First-principles data

We ran r2SCAN+rVV10 on W2MoN3 [P3m1] and found that its density of states within about 0.4 eV of the Fermi level is 0.664 states/eV per atom. We ran PBE on tetragonal perovskite PbTiO3 (+3% uniaxial strain parallel to [001]) (remark: doubtful: it relaxed to a cell whose proportions differ from the given one's by over 8%) and found that its hole mass (harmonic mean over directions) is 0.618 m_e, its energy relative to the unstrained cell is 1.110 meV/atom and its uniaxial stress, positive in tension is 0.899 GPa. When NaH [No. 225] (+1% equibiaxial strain in (001)) is calculated with LDA, the static permittivity is 9. We ran PBE0@PBE on rutile GeO2 [No. 136] (shear strain of +2.25% between the [100] and [001] directions) and found that its calculated smallest direct gap is 4.174 eV. In experiments on unstrained GeO2 (rutile, P42/mnm), the band gap is 4.68 eV (10 K, optical absorption). When In4Se3S [P3m1] is calculated with GW (G0W0@PBE), the calculated smallest direct gap is 1.134 eV. We ran SevenNet-l3i5 (machine-learned potential) on Al7P3As4 [No. 5] (+2% equibiaxial strain in (001)) and found that its energy relative to the unstrained cell is 6.611 meV/atom and its mean in-plane stress, positive in tension is 2.363 GPa. We ran PBE on cubic HfO2 [No. 225] (pressurized to 4 GPa) and found that its lowest optical phonon at the zone centre (negative if imaginary) is 241.4 cm⁻¹ and its mean electronic relative permittivity is 5.237. In experiments on HfO2 (phase not stated) at ambient pressure, the electronic permittivity is 4 (from refractive index squared). When a sheet of CdCl2 (+3% uniaxial strain in its plane, at right angles to a shortest lattice vector) is calculated with revTPSS, the lowest optical phonon at the zone centre (negative if imaginary) is 120.2 cm⁻¹. We ran PBEsol on CaCu2GeSe4 [No. 82] and found that its calculated smallest direct gap is 0.263 eV. When WPtS4 [No. 10] (pressurized to 6 GPa) is calculated with PBEsol, the density of states within about 0.2 eV of the Fermi level is 0.471 states/eV per atom. When Sn2HgSeTe2 [No. 156] is calculated with HSE06, the calculated band gap is 0.0 eV. We ran PBEsol on Sr4PtO6 [No. 167] and found that its lattice constant a is 9.696 Å, its lattice constant c is 11.86 Å, its density is 6.619 g/cm³, its mean distance to the nearest neighbour is 2.239 Å, its shortest distance from Sr to its first shell of neighbours is 2.450 Å and its longest distance from Sr to its first shell of neighbours is 2.746 Å. Experiment gives it a = 9.74, c = 11.9 Å (K4CdCl6 type, X-ray diffraction). When monoclinic InTaO4 is calculated with CHGNet 0.3.0 (machine-learned potential), the volume is 13 Å³/atom. When InTaO4 (P2/c) is measured, the volume is 11.98 Å³/atom (diffraction). When NaBiO3 [No. 167] is calculated with SevenNet-0 (machine-learned potential), the volume is 14 Å³/atom. Experimentally, NaBiO3 (R-3) has a volume of 14.30 Å³/atom (diffraction). When Ba3TiO5 [No. 140] (-1% equibiaxial strain in (110)) is calculated with PBE (remark: doubtful), the mean electron mass is 1.13 m_e. When theta-TaN is calculated with PET-OMAD-S (machine-learned potential), the elastic constant C44 is 184.1 GPa. We ran PBEsol on PtCrO2 [No. 166] (in the PtCoO2 lattice) and found that its spin polarisation near the Fermi level is 15.92 % and its largest spin moment on one atom is 2.708 μB. When LiTi3O4 [No. 65] is calculated with PBE+U, the density of states within about 0.2 eV of the Fermi level is 0.370 states/eV per atom. We ran PBE on LuNbO4 [No. 115] (remark: doubtful) and found that its mean electron mass is 0.60 m_e. When GaScO3 [R3c] (on the lattice of GaAlO3) is calculated with PBEsol (remark: without LO-TO splitting), the top optical phonon is 813 cm-1. We ran r2SCAN on ScLi2 [No. 139] (in the ScAg2 lattice) and found that its calculated band gap is 0.0 eV. We ran PBE+D3(BJ) on NbWSe3Te [No. 156] and found that its energy of formation is -0.6 eV/atom. We ran PBE+D3(BJ) on VReS3Se [No. 156] (in the MoReS3Se lattice) and found that its net moment is 0.2 μB/atom. When SiSn [No. 8] is calculated with PBE, the volume is 28 Å³/atom. When InGa7Se4S4 [No. 8] (+1% uniaxial strain parallel to [010]) is calculated with PBE+D3(BJ), the volume is 24 Å³/atom. We ran LDA on TiGeC2 [P63mc] (+1.6% biaxial strain in the (0001) plane, other dimensions held) and found that its lowest optical phonon at the zone centre (negative if imaginary) is 84.28 cm⁻¹. We ran WC on NbN [Fm-3m] (at 4.5 GPa) and found that its density of states within about 0.2 eV of the Fermi level is 0.463 states/eV per atom. We ran LAK on In2GaAlO6 [No. 8] (remark: doubtful: it includes the strain energy of another functional's geometry) and found that its energy of formation is -2.2 eV/atom. When Mg4SiGe [No. 166] (-0.8% equibiaxial strain in (0001)) is calculated with PET-MAD-S 1.6 (machine-learned potential), the lowest optical phonon at the zone centre (negative if imaginary) is 116.5 cm⁻¹. We ran PET-OMat-S (machine-learned potential) on TiCo2NiSi2 [No. 26] (+3% uniaxial strain parallel to [100]) and found that its volume is 12 Å³/atom. When a sheet of NiBr2 is calculated with PBEsol, the mean in-plane Young's modulus of the sheet is 48.66 N/m and the largest spin moment on one atom is 1.374 μB. We ran r2SCAN on Ta2VNb3C6 [No. 12] (+0.75% equibiaxial strain in (100)) and found that its density of states within about 0.4 eV of the Fermi level is 0.379 states/eV per atom, its energy relative to the unstrained cell is 2.809 meV/atom and its mean in-plane stress, positive in tension is 5.582 GPa.